First-principles data

compound  symmetry  theory  result  measured
ilmenite cadmium metastannate  R-3  DFT-PBEsol  calculated minimum direct energy gap 1.153 eV  band gap 3.07 eV (ilmenite)
TlO4Cl  F-43m  DFT-PBEsol  cell volume per atom 17.9 Å³/atom  volume 18.36 Å³/atom (diffraction)